* YNbO4 [#13]: AM05 volume 12.1 Å³/atom [experimental value: YNbO4 (C2/c): volume 12.36 Å³/atom (diffraction)]
* InGaAl2N4 [P-42m], -1.6% uniaxial strain along [001]: PBEsol volume 11.8 Å³/atom
* Ba2Hf7O16 [#148]: PBEsol volume 12.8 Å³/atom
* KLaSn2O6 [#123]: WC volume 13.3 Å³/atom
* HfGeO4 [#113]: SevenNet-0 (machine-learned potential) volume 11.2 Å³/atom [experimental value: HfGeO4 (I41/a): volume 10.34 Å³/atom (diffraction)]
* TaNbN2 [P-6m2], +1.5% biaxial strain in the (0001) plane: PET-MAD-S 1.6 (machine-learned potential) volume 10.9 Å³/atom
* Na2PtI6 [#225]: PBEsol volume 36.2 Å³/atom
* ordered In0.5Ga0.5As0.75P0.25 [#156]: SCAN volume 24.8 Å³/atom